Calculated properties

At the PBEsol level, Al2Rh4CrSc (P4/mmm) shows a plasma energy ħω_p per spin of 1.2 eV, a Fermi-level DOS for each spin direction of 0.28 per eV per atom, a spin-resolved e–ph coupling parameter, either spin of 0.27 and a transport electron-phonon coupling constant for each spin channel of 0.26.
According to PBEsol, Cu3Mn (I4/mmm) has a majority-spin plasma energy of 5.4 eV, a majority-spin density of states at the Fermi level of 0.14 per eV per atom, an EPC constant λ (majority spin) of 0.11, a transport e-ph coupling strength of majority-spin electrons of 0.12, a Drude plasma energy ħω_p in the minority-spin channel of 2.8 eV and a Fermi-level DOS of minority-spin electrons of 0.26 per eV per atom.
At the r2SCAN level, Cu3Sc2Y3 (Immm) shows a plasma energy ħω_p along a of 3.9 eV, a plasma energy ħω_p in the b direction of 3.6 eV and a plasma frequency ωp along c of 2.7 eV.
At the r2SCAN level, Sc4SeS3 (Cmmm) shows an unscreened plasma energy ħω_pl of 4.0 eV, a Fermi velocity vF (rms) of 0.50 ×10⁶ m/s, a total DOS at the Fermi level (both spins) of 0.46 per eV per atom, a dimensionless electron–phonon coupling (EPC) strength λ of 0.53, a transport electron-phonon coupling constant of 0.64 and a phonon energy at which the cumulative transport electron-phonon coupling reaches half its total of 18 meV.
At the r2SCAN level, In8Mg3Ba3 (Immm) shows a plasma energy ħω_p along a of 3.1 eV, a plasma energy ħω_p in the b direction of 2.5 eV and a plasma frequency ωp along c of 3.6 eV.
According to r2SCAN, Sc3As2Te (I4/mmm) has an unscreened plasma energy ħω_pl of 3.9 eV, a Fermi velocity vF (rms) of 0.64 ×10⁶ m/s, an ω_log of 20 meV, an Allen–Dynes root-mean-square phonon frequency ω2 of 22 meV, an EPC constant λ × second moment of the phonon energy ⟨ω²⟩ of 110 meV² and a phonon energy at which the cumulative electron-phonon coupling λ(ω) reaches half its total of 23 meV.
According to r2SCAN, Ni2YGe2 (I4/mmm) has a plasma energy ħω_p along a of 4.5 eV and a plasma frequency ωp along c of 5.7 eV.
According to r2SCAN, Mo2C (P-31m) has an unscreened plasma energy ħω_pl of 4.7 eV, a Fermi velocity vF (rms) of 0.41 ×10⁶ m/s, a total DOS at the Fermi level (both spins) of 0.64 per eV per atom, a dimensionless electron–phonon coupling (EPC) strength λ of 1.03, a transport electron-phonon coupling constant of 1.01 and a phonon energy at which the cumulative transport electron-phonon coupling reaches half its total of 19 meV. In the lab, Mo2C (Pbcn) shows an electron–phonon coupling constant of 0.51 (polycrystal, by McMillan's formula, inverted McMillan formula).